First-principles data

orthorhombic La4Pt2In (Pbam) by r2SCAN => worst-axis ρ_0λ 39.1 ×10⁻¹⁶ Ω m², charge-current spin polarization P_j 3 %
CaV2O6 (C2/m) by r2SCAN => mean Bader atomic volume of calcium 11.8 Å^3, mean Bader atomic volume of vanadium 6.6 Å^3, mean Bader atomic volume of oxygen 14.3 Å^3
monoclinic RbH2Cl3 (C2/c) by r2SCAN => energy above the convex hull 2 meV atom⁻¹, cohesive energy 2.72 eV atom⁻¹, density 2.23 g/cm^3
trigonal SnAs4Se7 (P-3m1) by r²SCAN+rVV10 => slope of E_g versus pressure 33.8 meV/GPa, calculated V(dE_g/dV) -1.22 eV, calculated direct-gap volume deformation potential a_V 3.37 eV, K 36.2 GPa
orthorhombic Sc3Fe2Ga6 (Pnma) by r2SCAN => occupation n_4p per Ga atom 2.4, occupied Ga 4p band center relative to the Fermi level -3.42 eV
FeNi2GaN (P4/mmm) by r2SCAN => average partial charge on iron by Bader partitioning 0.63 e, average partial charge on nickel by Bader partitioning 0.26 e, average partial charge on gallium by Bader partitioning 0.19 e, average partial charge on nitrogen by Bader partitioning -1.33 e
tetragonal CaRuPdSi2 (I-4m2) by r2SCAN => free-carrier plasma energy without interband screening 4.36 eV, minimum Drude plasma frequency over polarization directions 4.07 eV, ħω of the lowest plasmon 14.60 eV, plasmonic quality factor −ε_1/ε_2 at 633 nm 0.20, percentage of solar radiation absorbed by an opaque slab 45 %, luminous transmittance T_lum for a 10 nm thin film 32 %
hexagonal ZrRhSn (P-62c) by r2SCAN => ratio of absorption cross-section to particle volume for a small sphere suspended in water at wavelengths of 400 to 700 nm 10 μm²/μm³, ratio of absorption cross-section to particle volume for a small sphere suspended in water at wavelengths of 700 to 1350 nm 3.3 μm²/μm³
TaIrB3 (Cmcm) by r2SCAN => DOS at the Fermi level (SOC included) 0.24 per eV per atom, cohesive energy including spin-orbit coupling 6.96 eV atom⁻¹
monoclinic GaVO3 (P21/m) by r²SCAN+U => electron density-of-states effective mass 4.6 m0, effective conduction band density of states (300 K) 2.5e+20 cm^-3, energy separation to the next conduction band of the same spin 0.09 eV, m_h 7.1 m0, density of states effective mass of holes 11 m0, effective valence band density of states (300 K) 9.7e+20 cm^-3
TiH2I3 (P63/mmc) by r²SCAN+U+rVV10 => d_NN(H–H) 0.75 Å, Ti–I nearest-neighbor distance 2.81 Å
KAlGeO4 (P63) by r2SCAN => mean Bader atomic volume of potassium 20.1 Å^3, mean Bader atomic volume of aluminum 3.5 Å^3, mean Bader atomic volume of germanium 7.8 Å^3, mean Bader atomic volume of oxygen 18.2 Å^3
monoclinic C14H8N2S2 (P21/c) by r²SCAN+rVV10 => energy above the convex hull 213 meV atom⁻¹, cohesive energy 5.42 eV atom⁻¹, density 1.61 g/cm^3
triclinic Cu7O4(TeO4)2(SO4)2 (P-1) by r2SCAN => S–O nearest-neighbor distance 1.45 Å, Cu–O nearest-neighbor distance 1.77 Å, Te–O nearest-neighbor distance 1.90 Å
monoclinic Sr2Fe2Ge2C (C2/m) by r2SCAN => second-order elastic constant C46 5.6 GPa
tetragonal Ba2CoTaO6 (I4/mmm) by r²SCAN+U => energy above the convex hull 27 meV atom⁻¹, density 7.61 g/cm^3, heat of formation with spin-orbit effects included -2.832 eV atom⁻¹
tetragonal Ti5Al2Sn (I4/mmm), 119Sn Mössbauer resonance by r2SCAN => isomer shift (IS) at the Sn site relative to CaSnO3 or SnO2 1.48 mm/s, quadrupole splitting ΔE_Q of Sn -0.09 mm/s, zz component of the Sn electric-field-gradient tensor in its principal axis system 1.03 ×10²¹ V/m², Sn-site field-gradient asymmetry parameter 0.00
YNbON2 (Pmc21) by r2SCAN => Nb–N nearest-neighbor distance 1.89 Å, Nb–O nearest-neighbor distance 2.06 Å, Y–N nearest-neighbor distance 2.31 Å
monoclinic Ti4V2In3C3 (C2/c) by r2SCAN => Ti 3d projected DOS at the Fermi level (states/eV per Ti atom) 0.67, V 3d projected DOS at the Fermi level (states/eV per V atom) 1.13, In 5s projected DOS at the Fermi level (states/eV per In atom) 0.014, In 5p projected DOS at the Fermi level (states/eV per In atom) 0.10, C 2p projected DOS at the Fermi level (states/eV per C atom) 0.030
tetragonal NbPt5Cu (P4/mmm) by r2SCAN => optical dielectric constant (real part, 633 nm) 20, imaginary part of the dielectric constant at a wavelength of 633 nm 29
trigonal TiMo2Se2S4 (P3m1) by r²SCAN+rVV10 => ε″ (interband, 0.5 eV) 6.7, ε″ (interband, 0.75 eV) 9.1, ε″ (interband, 1 eV) 3.3, ε″ (interband, 1.25 eV) 3.2, ε″ (interband, 1.5 eV) 5.5, ε″ (interband, 2 eV) 4.2
monoclinic Na2Mo3Te3O16 (C2) by r2SCAN => V/N 14.1 Å3/atom; vs measured: volume = 14.07 Å³/atom (293 K, diffraction)
monoclinic Zr4PdPt3 (Pm) by r2SCAN => zz component of the Pd electric-field-gradient tensor in its principal axis system 9.56 ×10²¹ V/m², Pd-site field-gradient asymmetry parameter 0.07, absolute value of the nuclear quadrupole coupling constant of palladium 153 MHz, maximum palladium nuclear quadrupole resonance (NQR) frequency 45.7 MHz
Sr2GdOsO6 (C2/m) by r2SCAN => electron density-of-states effective mass 1.8 m0, effective conduction band density of states (300 K) 6.1e+19 cm^-3, energy separation to the next conduction band of the same spin 0.43 eV, m_h 3.1 m0, density of states effective mass of holes 4.7 m0, effective valence band density of states (300 K) 2.5e+20 cm^-3
BaLa2MgO5 (Immm) by r2SCAN => hole effective mass along the b axis 2.9 m0, m*_h,∥c 3.0 m0, effective hole mass parallel to a 3.5 m0
monoclinic Ba2Ca3Sn4 (P21/c) by r2SCAN => calculated band-gap energy 0.00 eV
VMoNi (P4/nmm) by r2SCAN => net spin moment 0.00 Bohr magnetons per atom
orthorhombic Y2NiPdAl4 (Amm2) by r2SCAN => ΔH_f -0.75 eV atom⁻¹
monoclinic CaHfZnSb3 (P21/m) by r²SCAN+rVV10 => V/N 26.2 Å3/atom
astrakhanite-type Na2Cd(SO4)2·4H2O by r²SCAN shifted to the HSE06 gap => absorption threshold for vertical transitions at α = 1 μm⁻¹ 7.08 eV, calculated excess of the optical onset over the energy gap 0.76 eV, absorption threshold for vertical transitions at α = 10 μm⁻¹ 8.47 eV, direct optical absorption coefficient α at λ = 589 nm 0.00 per μm, maximum theoretical PV efficiency for a 0.5-micrometer-thick absorber (direct absorption only) 0.0 %
orthorhombic TiCrB2 (Amm2) by r2SCAN (remark: metallic, and in good metals electrons carry most of the heat) => bulk/shear modulus ratio 1.17, longitudinal sound velocity 10.1 km s⁻¹, transverse acoustic velocity 6.41 km s⁻¹, mean acoustic wave velocity 7.05 km s⁻¹, θ_Debye 1001 K, κ_L,min 2.9 W/mK
tetragonal CaNi2O4 (I41/amd) by r²SCAN+U => m_e* 1.10 m0